First-principles data

PBEsol predicts that the calcium lead zirconium oxide CaPbZr2O6 (Amm2, #38) (remark: without LO-TO splitting) has a maximum zone-center phonon frequency (no LO-TO splitting) of 755 cm^-1.
PBE gives zinc telluride (remark: without LO-TO splitting) a maximum zone-center phonon frequency (no LO-TO splitting) of 171 cm^-1. When it is measured, the highest zone-centre phonon is 177 cm⁻¹ (zinc blende, single crystal, 300 K, off-resonance Raman).
vdW-DF-cx gives Hf2ZrS6 (R-3) (-1% biaxial strain in the (0001) plane) (remark: without LO-TO splitting) a maximum zone-center phonon frequency (no LO-TO splitting) of 334 cm^-1.
MACE-MPA-0 (machine-learned potential) predicts that In4SbAs3 (P-43m, #215) (remark: without LO-TO splitting) has a maximum zone-center phonon frequency (no LO-TO splitting) of 198 cm^-1.
PET-OMat-S (machine-learned potential) gives GaInAsP (Pmn21, #31) (remark: without LO-TO splitting) a maximum zone-center phonon frequency (no LO-TO splitting) of 334 cm^-1.
PBEsol gives gallium nitride (-2% uniaxial deformation along [0001]) (remark: without LO-TO splitting) a maximum zone-center phonon frequency (no LO-TO splitting) of 695 cm^-1. Experimentally, unstrained GaN (P63mc) has a highest zone-centre phonon of 692 cm⁻¹ (300 K, inelastic x-ray scattering).
PBEsol predicts that lutetium (P63/mmc, #194) (remark: without LO-TO splitting) has a maximum zone-center phonon frequency (no LO-TO splitting) of 127 cm^-1.
PBEsol predicts that tetragonal perovskite barium titanate (remark: without LO-TO splitting) has a maximum zone-center phonon frequency (no LO-TO splitting) of 523 cm^-1. In the lab, BaTiO3 (P4mm) shows a highest zone-centre phonon of 515 cm⁻¹ (single crystal, Raman).
MACE-MPA-0 (machine-learned potential) predicts that a two-dimensional crystal of InSbSeTe2 (remark: without LO-TO splitting) has a maximum zone-center phonon frequency (no LO-TO splitting) of 184 cm^-1.
r2SCAN gives tetragonal ZrOS (P4/nmm) (+2% biaxial strain in the (001) plane) (remark: without LO-TO splitting) a maximum zone-center phonon frequency (no LO-TO splitting) of 543 cm^-1.
PET-MAD-S 1.6 (machine-learned potential) predicts that AlIn2N2Sb (I-4m2, #119) (remark: without LO-TO splitting) has a maximum zone-center phonon frequency (no LO-TO splitting) of 654 cm^-1.
PBE predicts that anatase titanium dioxide (ε_biax = +3% in the (001) plane) (remark: without LO-TO splitting) has a maximum zone-center phonon frequency (no LO-TO splitting) of 543 cm^-1. As measured, unstrained TiO2 (anatase, I41/amd) has a highest zone-centre phonon of 639 cm⁻¹ (powder, Raman).